Simulation summary

* CdZnSSe in Pmm2, under biaxial strain of +0.75% in the (100) plane: DFT-r2SCAN calculated band gap 1.38 eV; vs lab value: Cd0.5Zn0.5S0.5Se0.5 (wurtzite, P63mc): band gap = 2.43 eV (film, 300 K, optical transmission)
* ordered Ga$_{0.5}$In$_{0.5}$Sb in P3m1: DFT-PBE calculated band gap 0.00 eV; vs lab value: Ga0.5In0.5Sb (alloy, F-43m): band gap = 0.43 eV
* Cs4PbCl6 in R-3c: HSEsol calculated band gap 5.22 eV; vs lab value: optical gap = 4.32 eV (polycrystal, optical absorption)
* SnPbSSe, sheet, biaxial strain ε$_∥$ = +1.5%: HSE06@PBE calculated band gap 1.79 eV
* 4H-germanium carbide: DFT-r2SCAN calculated band gap 2.44 eV
* ordered Zn$_{0.5}$Cd$_{0.5}$Te in P$\bar{4}$m2, under biaxial strain of +1.2% in the (001) plane: PBE0 calculated band gap 2.61 eV
* tripotassium antimonide in P6$_3$/mmc: GW (G0W0@PBE) calculated band gap 0.83 eV; vs lab value: band gap = 1.1 eV (hexagonal, n-type photocathode)
* SiGeAs$_2$O in P2$_1$: DFT-PBEsol calculated band gap 0.62 eV